K2TiCl2I4 in C2/m, in the unit cell of K2HfCl2I4 by DFT (r2SCAN) (remark: without LO-TO splitting) => highest optical phonon frequency at Γ 359 cm^-1
Zn6SeSTe4 in I222, -0.8% biaxial strain parallel to (010) by Stillinger-Weber (force field) (remark: doubtful: it relaxed to a cell whose proportions differ from the given one's by over 8%; without LO-TO splitting) => highest optical phonon frequency at Γ 391 cm^-1
ditantalum silicide in P-3m1, -3% biaxial strain parallel to (10-10) by rVV10 (remark: without LO-TO splitting) => highest optical phonon frequency at Γ 424 cm^-1
VRuNiAu in Pmmm, in the unit cell of VRuPtAu by DFT (r2SCAN) (remark: doubtful; without LO-TO splitting) => highest optical phonon frequency at Γ 187 cm^-1
Ge7C in Amm2 by DFT (r2SCAN) (remark: without LO-TO splitting) => highest optical phonon frequency at Γ 534 cm^-1
RbHgAlF6 in P312, in the unit cell of RbHgGaF6 by N12 (remark: without LO-TO splitting) => highest optical phonon frequency at Γ 541 cm^-1
Rb2ZrCl2I4 in C2/m, +1% biaxial strain in the (001) plane by DFT (PBEsol) (remark: without LO-TO splitting) => highest optical phonon frequency at Γ 309 cm^-1
Rb3LuCl6 in R-3 by hybrid DFT (HSE06) (remark: without LO-TO splitting) => highest optical phonon frequency at Γ 265 cm^-1
AuPN2 in I-42d by BLYP (remark: without LO-TO splitting) => highest optical phonon frequency at Γ 975 cm^-1
ZnTe in F-43m by DFT (PBEsol) (remark: without LO-TO splitting) => highest optical phonon frequency at Γ 181 cm^-1 [measured: highest zone-centre phonon = 177 cm⁻¹ (zinc blende, single crystal, 300 K, off-resonance Raman)]
CaMg5As4 in P-3m1, -1.5% biaxial strain parallel to (10-10) by DFT (r2SCAN) (remark: without LO-TO splitting) => highest optical phonon frequency at Γ 296 cm^-1
ScIr2Ga in Fm-3m, -1% biaxial strain parallel to (110) by DFT (r2SCAN) (remark: without LO-TO splitting) => highest optical phonon frequency at Γ 301 cm^-1
MoAlN2 in I41/amd by PET-OMat-S (machine-learned potential) (remark: without LO-TO splitting) => highest optical phonon frequency at Γ 667 cm^-1
tellurium in R-3, at 0.5 GPa by WC (remark: without LO-TO splitting) => highest optical phonon frequency at Γ 122 cm^-1 [measured: Te (P3221) at ambient pressure: highest zone-centre phonon = 142 cm⁻¹ (Raman)]
BeZn3S4 in P-43m, +1.6% uniaxial strain along [001] by r2SCAN+D3(BJ) (remark: without LO-TO splitting) => highest optical phonon frequency at Γ 501 cm^-1
Ta2WTi in F-43m by PET-OMAD-S (machine-learned potential) (remark: without LO-TO splitting) => highest optical phonon frequency at Γ 228 cm^-1
ScGaAlN3 in Imm2, at 2.5 GPa by DFT (PBEsol) (remark: without LO-TO splitting) => highest optical phonon frequency at Γ 642 cm^-1
TiCo3B in Pm-3m, in the unit cell of ZrCo3B by BEEF-vdW (remark: without LO-TO splitting) => highest optical phonon frequency at Γ 651 cm^-1
Sr2Ag3In in Cm by DFT (PBEsol) (remark: without LO-TO splitting) => highest optical phonon frequency at Γ 145 cm^-1
CdHgZn2S4 in Cm, ε_[010] = +1.5%, uniaxial by DFT (r2SCAN) (remark: without LO-TO splitting) => highest optical phonon frequency at Γ 315 cm^-1
AgCu2AsSe4 in I-42m, in the unit cell of AgCu2AsS4 by DFT (PBEsol) (remark: without LO-TO splitting) => highest optical phonon frequency at Γ 306 cm^-1
Co2PdSn4 in R-3m, +2.25% biaxial strain in (0001), no Poisson relaxation by DFT (r2SCAN) (remark: without LO-TO splitting) => highest optical phonon frequency at Γ 190 cm^-1
Ni2AuIn in P4/mmm by rev-vdW-DF2 (remark: without LO-TO splitting) => highest optical phonon frequency at Γ 218 cm^-1
BaCuAlSi2 in I-4m2, ε = +1.6% along [001], all other strain components zero by SevenNet-l3i5 (machine-learned potential) (remark: without LO-TO splitting) => highest optical phonon frequency at Γ 295 cm^-1
CsLaO2 in R3m by DFT (PBEsol) (remark: without LO-TO splitting) => highest optical phonon frequency at Γ 407 cm^-1
Si7C in Amm2, sheared by +2.25% between the [100] and [001] axes by DFT (r2SCAN) (remark: without LO-TO splitting) => highest optical phonon frequency at Γ 628 cm^-1
Lu3Zr in Pm-3m by DFT (LDA) (remark: without LO-TO splitting) => highest optical phonon frequency at Γ 136 cm^-1
chalcopyrite magnesium silicon arsenide in I-42d, +3% biaxial strain parallel to (001) by hybrid DFT (HSE06) (remark: without LO-TO splitting) => highest optical phonon frequency at Γ 400 cm^-1
RbPtO6I in P312 by SevenNet-0 (machine-learned potential) (remark: without LO-TO splitting) => highest optical phonon frequency at Γ 605 cm^-1
CsGaTe2 in C2 by PET-OMAD-S (machine-learned potential) (remark: without LO-TO splitting) => highest optical phonon frequency at Γ 231 cm^-1
hexagonal diamond Si in P63/mmc, +1.5% shear strain between [1-100] and [0001] by modified Tersoff (force field) (remark: without LO-TO splitting) => highest optical phonon frequency at Γ 619 cm^-1 [measured: unstrained Si (4-layer polytype, P63/mmc): highest zone-centre phonon = 516 cm⁻¹ (powder, Raman at room temperature)]
NbRuZn2 in P4/mmm by hybrid DFT (HSE06) (remark: without LO-TO splitting) => highest optical phonon frequency at Γ 267 cm^-1